First-principles data

Zr2TiS6 in P-3m1 / PBE / volume per atom 18.6 Å^3/atom
L12 FePt3 in Pm-3m / PBE (remark: not the ground state) / volume per atom 14.9 Å^3/atom; vs experiment: volume 14.42 Å³/atom (diffraction)
AgInTe2 in I-42d / PET-OMat-S (machine-learned potential) / volume per atom 35.1 Å^3/atom; vs experiment: volume 33.02 Å³/atom (diffraction)
LaPd2In in P63/mmc / PBEsol / volume per atom 21.3 Å^3/atom; vs experiment: volume 21.84 Å³/atom (293 K, diffraction)
FeS in P63/mmc / rev-vdW-DF2 / volume per atom 12.1 Å^3/atom; vs experiment: FeS (P-62c): volume 15.08 Å³/atom (294 K, diffraction)
ZrRu3Si2Ge2 in Pm, #6 / r²SCAN / volume per atom 15.9 Å^3/atom
Sn2GeC in P-4m2, #115, -2% (001) biaxial strain / PET-OMat-S (machine-learned potential) / volume per atom 22.3 Å^3/atom
ordered Ga0.75Al0.25N in P3m1, #156, ε_[0001] = -1.6%, uniaxial / LAK / volume per atom 11.3 Å^3/atom
Ga3P2As in P3m1, #156 / CHGNet 0.3.0+D3(BJ) (machine-learned potential) / volume per atom 20.9 Å^3/atom
SnSi2Ge3 in P3m1, #156, -0.5% (0001) biaxial strain / r²SCAN+rVV10 / volume per atom 23.4 Å^3/atom
HfSnSe4 in Imma, #74 / MACE-MPA-0 (machine-learned potential) / volume per atom 27.9 Å^3/atom
MgSiN2 in R3m, #160 / r²SCAN / volume per atom 10.8 Å^3/atom